Computed values

Crystal	Symmetry	measured	Method	Result
cubic AlRu	P2₁3, no. 198	AlRu (Pm-3m): shear modulus = 106 GPa (polycrystal, experimental column of Table 8), Young's modulus = 267 GPa, Poisson's ratio = 0.28 (polycrystal, experimental column of Table 8)	PET-OMAD-S (machine-learned potential)	shear modulus (Hill average) 77.00 GPa; Young's modulus (Hill average) 203.9 GPa; elastic constant C11 289.8 GPa; elastic constant C12 145.3 GPa; elastic constant C44 80.32 GPa; Poisson's ratio (Hill average) 0.324
tetragonal Br₂CsRb	P4/mmm, no. 123	-	PBE	shear modulus (Hill average) 5.64 GPa; Young's modulus (Hill average) 14.47 GPa; highest zone-centre vibration of the computed cell 82.46 cm⁻¹; energy of mixing from RbBr and CsBr in the Fm-3m structure 9.438 meV/atom; Poisson's ratio (Hill average) 0.282; longitudinal speed of sound in a polycrystal 2.363 km/s